Simulation summary

rev-vdW-DF2 predicts that a C dopant on a N site (CN) (site 5 of 6) in AlBN$_2$ (space group Cm) (1 in 18) has a lattice parameter a of 11.02 Å, a lattice parameter b of 2.728 Å, a length of lattice vector c of 7.680 Å, an average nearest-neighbor distance at the doped site of 1.482 Å and a volume change per atom of 1.069 %.
DFT (PBEsol) predicts that an O dopant on a N site (ON) (next to 6 Ti) in ordered Zr$_{0.4}$Ti$_{0.6}$N (space group R$\bar{3}$m) (20% O) has a lattice parameter a of 3.088 Å, a length of lattice vector c of 37.70 Å, a ⟨d⟩ from the doped site to its 6 NNs of 2.209 Å and a volume change per atom of 0.828 %.
DFT (PBEsol) gives AlGa$_2$N$_2$P (space group Cm) a lattice parameter a of 17.65 Å, a lattice parameter b of 3.377 Å and a length of lattice vector c of 5.574 Å.
DFT (PBEsol) gives ZnCd$_2$S$_2$Se (space group Imm2) a lattice parameter a of 4.061 Å, a lattice parameter b of 12.13 Å and a length of lattice vector c of 5.783 Å.
DFT (PBE) gives a Hg dopant on an Al site (HgAl) in ordered InGa$_{0.5}$Al$_{0.5}$O$_3$ (space group P$\bar{6}$m2) (1 in 4) a lattice parameter a of 3.376 Å, a length of lattice vector c of 12.18 Å, a ⟨d⟩ from the doped site to its 5 NNs of 2.176 Å and a volume change per atom of 3.377 %.
DFT (PBE) gives layered perovskite cesium antimony bromide a lattice parameter a of 8.141 Å, a length of lattice vector c of 9.947 Å, a density ρ of 3.960 g/cm^3, a mean nearest-neighbor separation of 3.043 Å and an avg. distance from Sb to its 6 NNs of 2.835 Å. Measurements on it find a = 7.902, c = 9.712 Å (layered vacancy-ordered perovskite, 300 K, powder XRD).
DFT (PBE) predicts that Pd on a lattice site (PdIr) in face-centered cubic iridium (1 in 27) has a lattice parameter a of 3.874 Å, a ⟨d⟩ from the doped site to its 12 NNs of 2.760 Å and a volume change per atom of 0.153 %.
DFT (r2SCAN) predicts that HfSiC$_2$ (space group P3m1) has a lattice parameter a of 3.319 Å and a length of lattice vector c of 10.98 Å.
DFT (PBE) predicts that a Mg dopant on an Al site (MgAl) (site 2 of 2) in ordered Ga$_{0.5}$Al$_{0.5}$As (space group R3m) (1 in 8) has a lattice parameter a of 4.074 Å, a length of lattice vector c of 40.08 Å, a ⟨d⟩ from the doped site to its 4 NNs of 2.572 Å and a volume change per atom of 0.897 %.
DFT (PBEsol) gives ScMgB$_4$ (space group Pmmm) a lattice parameter a of 3.107 Å, a lattice parameter b of 3.496 Å and a length of lattice vector c of 5.316 Å.
DFT (PBEsol) predicts that a (0001)-oriented film of SnPb$_3$ (about 11 Å thick) has a lattice parameter a of 6.977 Å, a mean nearest-neighbor separation of 3.280 Å and a separation of the outermost nuclei along the surface normal of 8.283 Å.
DFT (PBE) predicts that WTaC (space group P3m1) has a lattice parameter a of 3.101 Å and a length of lattice vector c of 4.781 Å.